First-principles data

KLaTe2 (#166) by PET-OMAD-S (machine-learned potential) → elastic constant C44 15.27 GPa, Poisson's ratio (Hill average) 0.314, longitudinal speed of sound in a polycrystal 2.874 km/s, transverse speed of sound in a polycrystal 1.498 km/s, elastic Debye temperature 148.8 K
ScCuS2 (P3m1) by WC → calculated band gap 0.81 eV; vs measured: band gap 1.8 eV (optical absorption)
InGaSbP3 (#156), constrained to the InGaAlP3 lattice by LAK → density of states within about 0.2 eV of the Fermi level 0.473 states/eV per atom
CdZnSeTe (#156) by LDA → formation energy -0.41 eV/atom